First-principles data

Calculations on cubic Fe5Co3 (Im-3m) with r2SCAN, quasi-harmonic to first order yield an average linear CTE at 300 K (r2SCAN) of 9.29 ppm/°C, a mean αL (r²SCAN, 300–1000 K) of 10.3 ppm/°C, a r2SCAN-calculated mean Grüneisen constant at 300 K of 1.65 and a constant-volume thermal pressure coefficient at 300 K from the r2SCAN functional of 5.40 MPa/K.

Calculations on CaZn2N2 (P-3m1) with r2SCAN, quasi-harmonic to first order yield an average linear CTE at 300 K (r2SCAN) of 11.7 ppm/°C, a mean αL (r²SCAN, 300–1000 K) of 13.1 ppm/°C, a r2SCAN-calculated mean Grüneisen constant at 300 K of 1.63, a constant-volume thermal pressure coefficient at 300 K from the r2SCAN functional of 4.57 MPa/K, a r2SCAN a-axis CTE at 300 K of 8.9 ppm/°C and a linear thermal expansion coefficient along the b axis at 300 K (r2SCAN) of 8.9 ppm/°C.

Calculations on tetragonal ScCo2B2 (I4/mmm) with r2SCAN, quasi-harmonic to first order yield an average linear CTE at 300 K (r2SCAN) of 10.3 ppm/°C, a mean αL (r²SCAN, 300–1000 K) of 11.5 ppm/°C, a r2SCAN-calculated mean Grüneisen constant at 300 K of 1.64 and a constant-volume thermal pressure coefficient at 300 K from the r2SCAN functional of 5.27 MPa/K.

With r2SCAN, quasi-harmonic to first order, we obtain for triclinic Li6V2O7 (P-1) an average linear CTE at 300 K (r2SCAN) of 16.6 ppm/°C, a mean αL (r²SCAN, 300–1000 K) of 19.6 ppm/°C, a r2SCAN-calculated mean Grüneisen constant at 300 K of 1.53 and a constant-volume thermal pressure coefficient at 300 K from the r2SCAN functional of 5.13 MPa/K.

Calculations on orthorhombic ordered Mg0.5Zn0.5O (Pmc2_1) with r2SCAN, quasi-harmonic to first order yield an average linear CTE at 300 K (r2SCAN) of 4.7 ppm/°C, a mean αL (r²SCAN, 300–1000 K) of 6.5 ppm/°C, a r2SCAN-calculated mean Grüneisen constant at 300 K of 0.69 and a constant-volume thermal pressure coefficient at 300 K from the r2SCAN functional of 1.85 MPa/K.

Calculations on SrSiO3 (Pm-3m) with r2SCAN, quasi-harmonic to first order yield an average linear CTE at 300 K (r2SCAN) of 10.3 ppm/°C, a mean αL (r²SCAN, 300–1000 K) of 12.4 ppm/°C, a r2SCAN-calculated mean Grüneisen constant at 300 K of 2.23 and a constant-volume thermal pressure coefficient at 300 K from the r2SCAN functional of 6.84 MPa/K.

With r2SCAN, quasi-harmonic to first order, we obtain for G-phase Sc6Ni16Ge7 an average linear CTE at 300 K (r2SCAN) of 11.2 ppm/°C, a mean αL (r²SCAN, 300–1000 K) of 11.8 ppm/°C, a r2SCAN-calculated mean Grüneisen constant at 300 K of 1.76 and a constant-volume thermal pressure coefficient at 300 K from the r2SCAN functional of 5.18 MPa/K.

Calculations on ZnScGaO4 (R3m) with r2SCAN, quasi-harmonic to first order yield an average linear CTE at 300 K (r2SCAN) of 5.4 ppm/°C, a mean αL (r²SCAN, 300–1000 K) of 7.0 ppm/°C, a r2SCAN-calculated mean Grüneisen constant at 300 K of 1.05 and a constant-volume thermal pressure coefficient at 300 K from the r2SCAN functional of 2.95 MPa/K.

With r2SCAN, quasi-harmonic to first order, we obtain for InAlO3 (P63/mmc) an average linear CTE at 300 K (r2SCAN) of 5.4 ppm/°C, a mean αL (r²SCAN, 300–1000 K) of 7.0 ppm/°C, a r2SCAN-calculated mean Grüneisen constant at 300 K of 1.19, a constant-volume thermal pressure coefficient at 300 K from the r2SCAN functional of 3.26 MPa/K, a r2SCAN a-axis CTE at 300 K of 6.8 ppm/°C and a linear thermal expansion coefficient along the b axis at 300 K (r2SCAN) of 6.8 ppm/°C.

With r2SCAN, quasi-harmonic to first order, we obtain for CaPdAlSi2 (I-4m2) an average linear CTE at 300 K (r2SCAN) of 14.1 ppm/°C, a mean αL (r²SCAN, 300–1000 K) of 15.14 ppm/°C, a r2SCAN-calculated mean Grüneisen constant at 300 K of 1.97 and a constant-volume thermal pressure coefficient at 300 K from the r2SCAN functional of 4.15 MPa/K.

Calculations on tetragonal Mo3Si4 (I4/mmm) with r2SCAN, quasi-harmonic to first order yield an average linear CTE at 300 K (r2SCAN) of 6.5 ppm/°C, a mean αL (r²SCAN, 300–1000 K) of 7.3 ppm/°C, a r2SCAN-calculated mean Grüneisen constant at 300 K of 1.66 and a constant-volume thermal pressure coefficient at 300 K from the r2SCAN functional of 4.32 MPa/K.

With r2SCAN, quasi-harmonic to first order, we obtain for tetragonal Mn2Fe3Al4 (I4/mmm) an average linear CTE at 300 K (r2SCAN) of 11.6 ppm/°C, a mean αL (r²SCAN, 300–1000 K) of 12.7 ppm/°C, a r2SCAN-calculated mean Grüneisen constant at 300 K of 1.41 and a constant-volume thermal pressure coefficient at 300 K from the r2SCAN functional of 4.03 MPa/K.

With r2SCAN, quasi-harmonic to first order, we obtain for monoclinic MnFeSi2 (P2_1) an average linear CTE at 300 K (r2SCAN) of 10.8 ppm/°C, a mean αL (r²SCAN, 300–1000 K) of 12.13 ppm/°C, a r2SCAN-calculated mean Grüneisen constant at 300 K of 1.83 and a constant-volume thermal pressure coefficient at 300 K from the r2SCAN functional of 5.83 MPa/K.

Measurements on La2Hf2O7 (Fd-3m) find a linear thermal expansion coefficient of 8.76 10⁻⁶/K. With r2SCAN, quasi-harmonic to first order, we obtain for lanthanum hafnate pyrochlore an average linear CTE at 300 K (r2SCAN) of 9.0 ppm/°C, a mean αL (r²SCAN, 300–1000 K) of 10.0 ppm/°C, a r2SCAN-calculated mean Grüneisen constant at 300 K of 1.97 and a constant-volume thermal pressure coefficient at 300 K from the r2SCAN functional of 4.65 MPa/K.

Experiment gives NiAl (Pm-3m) a linear thermal expansion coefficient of 15.1 10⁻⁶/K (B2 (CsCl type)). Calculations on B2 nickel monoaluminide (Pm-3m) with r2SCAN, quasi-harmonic to first order yield an average linear CTE at 300 K (r2SCAN) of 11.4 ppm/°C, a mean αL (r²SCAN, 300–1000 K) of 12.4 ppm/°C, a r2SCAN-calculated mean Grüneisen constant at 300 K of 1.86 and a constant-volume thermal pressure coefficient at 300 K from the r2SCAN functional of 5.87 MPa/K.

With r2SCAN, quasi-harmonic to first order, we obtain for hexagonal Nb5Ge3B (P6_3/mcm) an average linear CTE at 300 K (r2SCAN) of 7.5 ppm/°C, a mean αL (r²SCAN, 300–1000 K) of 8.1 ppm/°C, a r2SCAN-calculated mean Grüneisen constant at 300 K of 1.80 and a constant-volume thermal pressure coefficient at 300 K from the r2SCAN functional of 4.38 MPa/K.

With r2SCAN+rVV10, quasi-harmonic to first order, we obtain for monoclinic InSCl (P2_1/c) an average linear CTE at 300 K (r2SCAN) of 22.0 ppm/°C, a r2SCAN-calculated mean Grüneisen constant at 300 K of 0.86 and a constant-volume thermal pressure coefficient at 300 K from the r2SCAN functional of 1.34 MPa/K.

Calculations on Ni8GeSi7 (P-1) with r2SCAN, quasi-harmonic to first order yield an average linear CTE at 300 K (r2SCAN) of 9.6 ppm/°C, a mean αL (r²SCAN, 300–1000 K) of 10.73 ppm/°C, a r2SCAN-calculated mean Grüneisen constant at 300 K of 1.63 and a constant-volume thermal pressure coefficient at 300 K from the r2SCAN functional of 4.92 MPa/K.

With r2SCAN, quasi-harmonic to first order, we obtain for hexagonal SrIr6B4 (P6/mmm) an average linear CTE at 300 K (r2SCAN) of 6.4 ppm/°C, a mean αL (r²SCAN, 300–1000 K) of 7.41 ppm/°C, a r2SCAN-calculated mean Grüneisen constant at 300 K of 1.77 and a constant-volume thermal pressure coefficient at 300 K from the r2SCAN functional of 4.29 MPa/K.

With r2SCAN, quasi-harmonic to first order, we obtain for GeSi2O6 (C2) an average linear CTE at 300 K (r2SCAN) of 7.64 ppm/°C, a mean αL (r²SCAN, 300–1000 K) of 9.4 ppm/°C, a r2SCAN-calculated mean Grüneisen constant at 300 K of 0.46 and a constant-volume thermal pressure coefficient at 300 K from the r2SCAN functional of 0.93 MPa/K.

Calculations on rhombohedral Ta5Ga2C3 (R-3m) with r2SCAN, quasi-harmonic to first order yield an average linear CTE at 300 K (r2SCAN) of 6.9 ppm/°C, a mean αL (r²SCAN, 300–1000 K) of 7.75 ppm/°C, a r2SCAN-calculated mean Grüneisen constant at 300 K of 1.85 and a constant-volume thermal pressure coefficient at 300 K from the r2SCAN functional of 4.63 MPa/K.

Calculations on cubic GaCr4Te8 (F-43m) with r2SCAN, quasi-harmonic to first order yield an average linear CTE at 300 K (r2SCAN) of 12.3 ppm/°C, a mean αL (r²SCAN, 300–1000 K) of 12.9 ppm/°C, a r2SCAN-calculated mean Grüneisen constant at 300 K of 0.99 and a constant-volume thermal pressure coefficient at 300 K from the r2SCAN functional of 1.42 MPa/K.

With r2SCAN+rVV10, quasi-harmonic to first order, we obtain for orthorhombic ZnAlPS (Pmm2) an average linear CTE at 300 K (r2SCAN) of 5.8 ppm/°C, a mean αL (r²SCAN, 300–1000 K) of 6.8 ppm/°C, a r2SCAN-calculated mean Grüneisen constant at 300 K of 0.79 and a constant-volume thermal pressure coefficient at 300 K from the r2SCAN functional of 1.41 MPa/K.

With r2SCAN+rVV10, quasi-harmonic to first order, we obtain for IrSb2 (P21/c) an average linear CTE at 300 K (r2SCAN) of 6.2 ppm/°C, a mean αL (r²SCAN, 300–1000 K) of 6.5 ppm/°C, a r2SCAN-calculated mean Grüneisen constant at 300 K of 1.39 and a constant-volume thermal pressure coefficient at 300 K from the r2SCAN functional of 2.46 MPa/K.

With r2SCAN, quasi-harmonic to first order, we obtain for cubic Sc4C3 (I-43d) an average linear CTE at 300 K (r2SCAN) of 8.9 ppm/°C, a mean αL (r²SCAN, 300–1000 K) of 10.0 ppm/°C, a r2SCAN-calculated mean Grüneisen constant at 300 K of 1.26 and a constant-volume thermal pressure coefficient at 300 K from the r2SCAN functional of 3.07 MPa/K.

With r2SCAN, quasi-harmonic to first order, we obtain for tetragonal CaRuRhSi2 (I-4m2) an average linear CTE at 300 K (r2SCAN) of 8.4 ppm/°C, a mean αL (r²SCAN, 300–1000 K) of 9.1 ppm/°C, a r2SCAN-calculated mean Grüneisen constant at 300 K of 1.39 and a constant-volume thermal pressure coefficient at 300 K from the r2SCAN functional of 3.06 MPa/K.

Calculations on MnP-type nickel germanide with r2SCAN, quasi-harmonic to first order yield an average linear CTE at 300 K (r2SCAN) of 12.4 ppm/°C, a mean αL (r²SCAN, 300–1000 K) of 13.1 ppm/°C, a r2SCAN-calculated mean Grüneisen constant at 300 K of 1.81 and a constant-volume thermal pressure coefficient at 300 K from the r2SCAN functional of 5.30 MPa/K.

Calculations on tetragonal Sm5Ir2Tl (I4/mcm) with r2SCAN, quasi-harmonic to first order yield an average linear CTE at 300 K (r2SCAN) of 13.6 ppm/°C, a mean αL (r²SCAN, 300–1000 K) of 13.9 ppm/°C, a r2SCAN-calculated mean Grüneisen constant at 300 K of 1.46 and a constant-volume thermal pressure coefficient at 300 K from the r2SCAN functional of 2.27 MPa/K.

In experiments on Ti3SiC2 (P63/mmc), the linear thermal expansion coefficient is 9.1 10⁻⁶/K (312 MAX phase, polycrystal, dilatometry). With r2SCAN, quasi-harmonic to first order, we obtain for hexagonal titanium silicon carbide (P6_3/mmc) an average linear CTE at 300 K (r2SCAN) of 7.06 ppm/°C, a mean αL (r²SCAN, 300–1000 K) of 8.4 ppm/°C, a r2SCAN-calculated mean Grüneisen constant at 300 K of 1.55 and a constant-volume thermal pressure coefficient at 300 K from the r2SCAN functional of 3.99 MPa/K.

Calculations on Mo4GaAlC2 (P-6m2) with r2SCAN, quasi-harmonic to first order yield an average linear CTE at 300 K (r2SCAN) of 7.5 ppm/°C, a mean αL (r²SCAN, 300–1000 K) of 8.47 ppm/°C, a r2SCAN-calculated mean Grüneisen constant at 300 K of 1.68 and a constant-volume thermal pressure coefficient at 300 K from the r2SCAN functional of 4.44 MPa/K.

Calculations on hexagonal Sc3ZrB8 (P6/mmm) with r2SCAN, quasi-harmonic to first order yield an average linear CTE at 300 K (r2SCAN) of 5.9 ppm/°C, a mean αL (r²SCAN, 300–1000 K) of 7.83 ppm/°C, a r2SCAN-calculated mean Grüneisen constant at 300 K of 1.32 and a constant-volume thermal pressure coefficient at 300 K from the r2SCAN functional of 3.51 MPa/K.

Experiment gives Zn3V2O8 (Cmce) a linear thermal expansion coefficient of 18.1 10⁻⁶/K (298 to 873 K, mean coefficient). Calculations on orthorhombic zinc orthovanadate (Cmce) with r2SCAN, quasi-harmonic to first order yield an average linear CTE at 300 K (r2SCAN) of 10.5 ppm/°C, a mean αL (r²SCAN, 300–1000 K) of 11.8 ppm/°C, a r2SCAN-calculated mean Grüneisen constant at 300 K of 1.41 and a constant-volume thermal pressure coefficient at 300 K from the r2SCAN functional of 3.98 MPa/K.